Computed values

Li₅MgPd₃GeSb₂ (Imm2) was studied in r²SCAN+rVV10, where its shear modulus μ equals 36 GPa and its E equals 94 GPa.
TaCrB₂ (Amm2) was studied in GGA-PBEsol, where its shear modulus μ equals 200 GPa and its E equals 491 GPa.
Within r²SCAN+U, Be18Al3CrO24 (P-31m) is found to have a shear modulus μ of 155 GPa and an E of 375 GPa.
Nb₂CuZn₃Ga₂ (Fmmm) was studied in r²SCAN, where its shear modulus μ equals 87 GPa and its E equals 217 GPa.
Within r²SCAN+U, MgWOF₅ (P4) is found to have a shear modulus μ of 34 GPa and an E of 82 GPa.
Ac2CuO4 (I4/mmm) was studied in r²SCAN+U, where its shear modulus μ equals 59 GPa and its E equals 152 GPa.
NaLiTe (Pnma) was studied in r²SCAN+rVV10, where its shear modulus μ equals 17 GPa and its E equals 43 GPa.
Within r²SCAN, Ag2InAlO4 (P-3m1) is found to have a shear modulus μ of 39 GPa and an E of 107 GPa.
Within r²SCAN+rVV10, Mg2Ga2WO4(OH)2Se2 (P3m1) is found to have a shear modulus μ of 30 GPa and an E of 78 GPa.
Within r²SCAN+rVV10, MgIn2Te4 (I-4) is found to have a shear modulus μ of 14 GPa and an E of 37 GPa.
Within r²SCAN, La₃SnO₆ (R-3) is found to have a shear modulus μ of 38 GPa and an E of 103 GPa.
Within r²SCAN+U, Li₂NiFeO₄ (P2/m) is found to have a shear modulus μ of 77 GPa and an E of 192 GPa.
In experiments on Ti3Nb2C3N2 (alloy, Fm-3m), the Young's modulus is 480 GPa (sound velocity). Within r²SCAN, Ti3Nb2C3N2 (P63mc) is found to have a shear modulus μ of 198 GPa and an E of 484 GPa.
LiInO₂ (lithium indate) (I4₁/amd) was studied in r²SCAN, where its shear modulus μ equals 61 GPa and its E equals 155 GPa.
K₂CuVS₄ (Fddd) was studied in r²SCAN, where its shear modulus μ equals 9.4 GPa and its E equals 24.7 GPa.
Within r²SCAN, YMgIn₃SnN₆ (P2₁) is found to have a shear modulus μ of 51 GPa and an E of 135 GPa.
Within r²SCAN, BeSi₂B₂ (I-42d) is found to have a shear modulus μ of 165 GPa and an E of 366 GPa.
Within r²SCAN+rVV10, GeSe (germanium(II) selenide) (Cmcm) is found to have a shear modulus μ of 18 GPa and an E of 46 GPa.
Li2PbNiO4 (P4122) was studied in r²SCAN+U, where its shear modulus μ equals 58 GPa and its E equals 148 GPa.
Cu₂Ta₄O₁₁ (P1) was studied in r²SCAN+U, where its shear modulus μ equals 84.7 GPa and its E equals 222 GPa.
Within r²SCAN+rVV10, Tl₂InTaSe₄ (I-42m) is found to have a shear modulus μ of 9 GPa and an E of 23 GPa.
rocksalt lutetium monoselenide (Fm-3m) was studied in r²SCAN, where its shear modulus μ equals 33 GPa and its E equals 89 GPa.
Zn2HfSe4 (I-4) was studied in r²SCAN+rVV10, where its shear modulus μ equals 17 GPa and its E equals 44 GPa.
HgV2O6 (Cmce) was studied in r²SCAN+D4, where its shear modulus μ equals 20 GPa and its E equals 50 GPa.
RbCu₃O₂ (P-3m1) was studied in r²SCAN, where its shear modulus μ equals 9 GPa and its E equals 24 GPa.
Within r²SCAN, IrGe (P63/mmc) is found to have a shear modulus μ of 78 GPa and an E of 209 GPa.
Hf₃ZrO₈ (P-42m) was studied in r²SCAN, where its shear modulus μ equals 63 GPa and its E equals 170 GPa.
Within r²SCAN, SrAlGeBO6 (P21/c) is found to have a shear modulus μ of 91 GPa and an E of 231 GPa.
Within r²SCAN, La₂(SO₄)(SeO₃)₂ (C2/c) is found to have a shear modulus μ of 26 GPa and an E of 68 GPa.
Within r²SCAN, Zr₄NbN₅ (I4/m) is found to have a shear modulus μ of 155 GPa and an E of 392 GPa.
Within r²SCAN, YZrFe₄ (F-43m) is found to have a shear modulus μ of 70 GPa and an E of 174 GPa.
Ti₄GeV₂O₁₅ (C2/c) was studied in r²SCAN+U, where its shear modulus μ equals 100 GPa and its E equals 255 GPa.